DFT results

Q: What does r2SCAN give for Lu3AlO6 in R-3?
A: The elastic stiffness coefficient c33 is 238.0 GPa, the elastic stiffness coefficient c44 is 75.64 GPa, the ν_VRH is 0.302, the polycrystalline P-wave velocity is 5.717 km/s, the transverse acoustic velocity vT in polycrystalline form is 3.042 km/s and the elastic-constant Debye temperature TD is 437.7 K.

Task: estimate the TPSS result for cubic BeAlCo2 in Fm-3m.
Answer: formation energy -0.43 eV atom⁻¹

In the lab, Fe (γ (fcc), Fm-3m) shows an ordered moment of 0.7 μB (for Fe, approximate, metastable γ-Fe at low temperature).
Q: What does PBEsol give for cubic Fe in Fm-3m (remark: doubtful)?
A: The density of electronic states g(E) within roughly 0.2 eV on either side of the Fermi level is 1.635 states/eV per atom, the Fermi-surface average of vF is 3.707 10⁵ m/s, the maximum local spin moment is 0.093 Bohr magnetons and the spin polarisation of the electronic states near the Fermi level is -0.22 %.

Q: What does PBEsol give for the (110) surface of CoNi2Cu2 in I4/mmm (5.3 Å film)?
A: The magnetic moment is 0.61 μ_B/atom.

Q: What does r2SCAN give for a Cl substitutional on Se (next to 4 Pb and 2 Sn) in tetragonal PbSn4Se5 in I4/mmm (dopant: Cl, 20%)?
A: The cell parameter a is 4.295 Å, the cell length c is 30.53 Å, the average distance from the impurity site to the 6 nearest atoms is 3.110 Å and the change in average atomic volume is 1.718 %.

Q: What does PBEsol give for the (11-20) surface of hexagonal CrNi3 in P-6m2 (4.9 Å thick layer) (remark: doubtful)?
A: The density of electronic states g(E) within roughly 0.2 eV on either side of the Fermi level is 1.631 states/eV per atom, the spin polarisation of the electronic states near the Fermi level is -33.91 % and the maximum local spin moment is 2.185 Bohr magnetons.

Q: What does PBEsol give for orthorhombic HfNiGeSi in Pmn21?
A: The cell parameter a is 3.882 Å, the cell length b is 5.728 Å, the cell length c is 5.307 Å, the crystal density is 9.509 g/cm^3, the average nearest-neighbor distance is 2.438 Å and the smallest interatomic separation is 2.330 Å.

Task: estimate the PBEsol result for the (110) surface of W in Im-3m (11.2 Å film).
Answer: density of electronic states g(E) within roughly 0.2 eV on either side of the Fermi level 0.675 states/eV per atom

Task: estimate the PBE result for a Fe substitutional on Ga in wurtzite GaAs in P63mc (site fraction 1/18) (remark: doubtful: the moment doesn't fit the electron count, so bands are partly filled on this k-mesh).
Answer: net spin magnetic moment per cell 4.283 Bohr magnetons and maximum local spin moment 3.018 Bohr magnetons

Q: What does r2SCAN give for a Sc substitutional on Zr in cubic CoZrF6 (site fraction 1/4)?
A: The cell parameter a is 7.996 Å, the average distance from the impurity site to the 6 nearest atoms is 2.027 Å and the change in average atomic volume is -2.003 %.

Task: estimate the PBEsol result for PdPtSe2S2 in P-1.
Answer: formation energy -0.29 eV atom⁻¹

Task: estimate the MACE-MPA-0 (machine-learned potential) result for orthorhombic InGaAl2PAs3 in Amm2.
Answer: arithmetic mean of the Voigt and Reuss shear moduli 29.88 GPa, E_Hill 78.37 GPa and Ga2Al2PAs3–In2Al2PAs3 mixing energy (Amm2 endmembers as reference) 23.71 meV per atom

Q: What does PBEsol give for orthorhombic Hf2ZrSnO8 in Pmmm?
A: The average distance between Zr and its 6 nearest neighbours is 2.090 Å.

Q: What does SevenNet-0 (machine-learned potential) give for the (010) surface of orthorhombic TaNb in Cmme (7.0 Å thick layer)?
A: The surface energy is 2.43 J m⁻².

Q: What does MACE-MPA-0+D3(BJ) (machine-learned potential) give for a Bi substitutional on Se in 2H-WSe2 (site fraction 1/16)?
A: The substitutional energy is 1.78 eV.

Q: What does PBEsol give for the (111) surface of cubic SrF2 (10.0 Å thick layer)?
A: The average nearest-neighbor distance is 2.482 Å, the slab thickness d between the centres of the outermost atoms is 8.272 Å and the smallest interatomic separation is 2.479 Å.

Task: estimate the PBE result for the (010) surface of orthorhombic WMo in Cmmm (13.5 Å thick layer).
Answer: density of electronic states g(E) within roughly 0.2 eV on either side of the Fermi level 0.686 states/eV per atom

Q: What does LDA give for triclinic H5P3O10 in P-1 (remark: doubtful)?
A: The hole effective mass mh* harmonically averaged over directions is 6.458 m0.

Task: estimate the PBEsol result for the (100) surface of tetragonal BaSrBi in I4/mmm (7.6 Å thick layer).
Answer: vacuum work function 2.55 eV

Q: What does PBEsol give for monoclinic Sn2Ge2TeSe3 in Cm?
A: The formation energy is -0.29 eV atom⁻¹.

In experiments on Pb (Fm-3m), the work function is 4.25 eV.
Q: What does PBEsol give for the (0001) surface of hcp Pb in P63/mmc (11.7 Å thick layer)?
A: The vacuum work function is 3.84 eV.

Q: What does rSCAN give for a 2D sheet of Sn2Ge3S7Se3 (remark: doubtful: it includes the strain energy of another functional's geometry)?
A: The E_mix (reference: Sn5S7Se3 and Ge5S7Se3 sheets of the same type) is 17.31 meV per atom.

Task: estimate the LDA result for the (010) surface of orthorhombic SnGeSi4 in Imm2 (4.0 Å film with H-terminated surfaces) (remark: doubtful: it includes the strain energy of another functional's geometry).
Answer: surface energy γ relative to the bulk crystal and gas-phase H2 0.039 J m⁻²

As measured, FeCoNi (Fm-3m) has a Poisson's ratio of 0.35 (polycrystal).
Task: estimate the PBE result for tetragonal FeCoNi in I4mm.
Answer: elastic stiffness coefficient c11 303.0 GPa, elastic stiffness coefficient c12 116.3 GPa, elastic stiffness coefficient c13 140.9 GPa, elastic stiffness coefficient c33 253.3 GPa, elastic stiffness coefficient c44 90.71 GPa and ν_VRH 0.351